| Compound | Symmetry | Case | Method | Remark | Result | expt. |
|---|---|---|---|---|---|---|
| AgCoFeCr | F-43m, #216 | - | PET-OMat-S (machine-learned potential) | - | lowest zone-centre optic mode frequency (negative when imaginary) 131.4 cm-1 | - |
| AlCdS2Cl | P2/m, #10 | - | MACE-MPA-0 (machine-learned potential) | - | lowest zone-centre optic mode frequency (negative when imaginary) 18.95 cm-1 | - |
| PbSiC2 | P3m1, #156 | - | PET-MAD-S 1.6 (machine-learned potential) | - | lowest zone-centre optic mode frequency (negative when imaginary) 53.07 cm-1 | - |
| GeSi2O6 | C2 | +4.5% shear strain between [010] and [100] | PET-OMat-S (machine-learned potential) | - | lowest zone-centre optic mode frequency (negative when imaginary) 121.0 cm-1 | - |
| dhcp Al | P63/mmc | - | DFT-r2SCAN | - | lowest zone-centre optic mode frequency (negative when imaginary) 98.62 cm-1 | - |
| Ga6As2PSb3 | P31m | - | SevenNet-l3i5 (machine-learned potential) | - | lowest zone-centre optic mode frequency (negative when imaginary) 58.93 cm-1 | - |
| NbKS3 | R3m, #160 | - | DFT-PBE | - | lowest zone-centre optic mode frequency (negative when imaginary) 87.28 cm-1; direction-averaged optical dielectric constant 10.23; direction-averaged n(0) 3.199 | - |
| CdCaF4 | P4/mmm, #123 | keeping the CaMgF4 lattice | DFT-PBE | - | lowest zone-centre optic mode frequency (negative when imaginary) 152.7 cm-1; direction-averaged optical dielectric constant 2.544; direction-averaged n(0) 1.595; optical birefringence (extraordinary minus ordinary) 0.006 | - |
| BiNa3O4 | Cmmm, #65 | -2.4% biaxial strain in (001), no Poisson relaxation | DFT-PBEsol | - | lowest zone-centre optic mode frequency (negative when imaginary) 83.38 cm-1 | - |
| AlGa2Sb3 | P3m1, #156 | biaxially strained by +2% in the (10-10) plane | DFT-PBEsol | - | lowest zone-centre optic mode frequency (negative when imaginary) 28.00 cm-1 | - |
| SnSi3 | P3m1 | - | DFT (LDA) | - | lowest zone-centre optic mode frequency (negative when imaginary) 71.47 cm-1 | - |
| B2 nickel monoaluminide | - | biaxially strained by -0.8% in the (111) plane | DFT-PBEsol | - | lowest zone-centre optic mode frequency (negative when imaginary) 298.9 cm-1 | - |
| LiNbO2 (lithium niobite) | P63/mmc, #194 | biaxially strained by +0.5% in the (11-20) plane | DFT-PBEsol | - | lowest zone-centre optic mode frequency (negative when imaginary) 67.20 cm-1; direction-averaged optical dielectric constant 8.528; direction-averaged n(0) 2.920 | - |
| CdTi2 | I4/mmm, #139 | - | DFT-PBE | - | lowest zone-centre optic mode frequency (negative when imaginary) 101.3 cm-1 | - |
| HgZnSSe | P3m1 | - | MACE-MPA-0 (machine-learned potential) | - | lowest zone-centre optic mode frequency (negative when imaginary) 37.43 cm-1 | - |
| SnCoBaSe4 | I-4, #82 | - | SevenNet-0 (machine-learned potential) | - | lowest zone-centre optic mode frequency (negative when imaginary) -35.82 cm-1 | - |
| SiO2 | I41/amd | - | DFT-PBE | - | lowest zone-centre optic mode frequency (negative when imaginary) 333.7 cm-1 | - |
| KSbCuO3 | Imm2, #44 | - | SevenNet-0 (machine-learned potential) | - | lowest zone-centre optic mode frequency (negative when imaginary) -316.7 cm-1 | - |
| CsSn4As3 | P4/mmm | - | PET-MAD-S 1.6 (machine-learned potential) | doubtful: it relaxed to a cell whose proportions differ from the given one's by over 8% | lowest zone-centre optic mode frequency (negative when imaginary) -64.12 cm-1 | - |
| half-Heusler SnPtMn | - | at a pressure of 12 GPa | MACE-MPA-0 (machine-learned potential) | - | lowest zone-centre optic mode frequency (negative when imaginary) 178.4 cm-1 | - |
| antiperovskite SnCa3O | - | - | DFT-PBEsol | - | lowest zone-centre optic mode frequency (negative when imaginary) 116.8 cm-1 | - |
| ThAu2 | P6/mmm | - | DFT-r2SCAN | - | lowest zone-centre optic mode frequency (negative when imaginary) 63.21 cm-1 | - |
| Ti2SiGe | Pmma, #51 | - | DFT-PBEsol | - | lowest zone-centre optic mode frequency (negative when imaginary) 86.87 cm-1 | - |
| Zn3MgSe4 | Pm, #6 | - | MACE-MPA-0 (machine-learned potential) | - | lowest zone-centre optic mode frequency (negative when imaginary) 49.55 cm-1 | - |
| ZnCdMgO3 | P3m1, #156 | - | DFT-PBEsol | - | lowest zone-centre optic mode frequency (negative when imaginary) 31.46 cm-1 | - |
| InGa3AlP5 | R3m | +0.75% biaxial strain in the (0001) plane | DFT-PBEsol | - | lowest zone-centre optic mode frequency (negative when imaginary) 46.98 cm-1 | - |
| Pb2ZrTiO6 (PZT 50/50) | I4mm, #107 | - | DFT-PBEsol | - | lowest zone-centre optic mode frequency (negative when imaginary) -25.37 cm-1; direction-averaged optical dielectric constant 6.875; direction-averaged n(0) 2.622; optical birefringence (extraordinary minus ordinary) -0.061 | PbZr0.5Ti0.5O3 (alloy, P4mm): refractive index 2.54 (film, ellipsometry at 633 nm); PbZr0.5Ti0.5O3 (perovskite, P4mm): electronic permittivity 5.64 (film, spectroscopic ellipsometry) |
| TiPtSi | F-43m | -2.4% biaxial strain in the (001) plane, other dimensions held | DFT-PBE | - | lowest zone-centre optic mode frequency (negative when imaginary) 270.4 cm-1; direction-averaged optical dielectric constant 17.73; direction-averaged n(0) 4.210 | - |
| Al4Co6NbTa | Pmm2, #25 | - | PET-OMat-S (machine-learned potential) | - | lowest zone-centre optic mode frequency (negative when imaginary) 110.3 cm-1 | - |
| GaIn2P2As | Imm2, #44 | - | DFT-PBEsol | - | lowest zone-centre optic mode frequency (negative when imaginary) 65.37 cm-1 | - |
| TaHfSr2O6 | P4/mcc, #124 | - | MACE-MPA-0 (machine-learned potential) | - | lowest zone-centre optic mode frequency (negative when imaginary) -52.72 cm-1 | - |
| CsCl-type MgPd | Pm-3m | +1% uniaxial strain along [001] | DFT-r2SCAN | - | lowest zone-centre optic mode frequency (negative when imaginary) 244.7 cm-1 | - |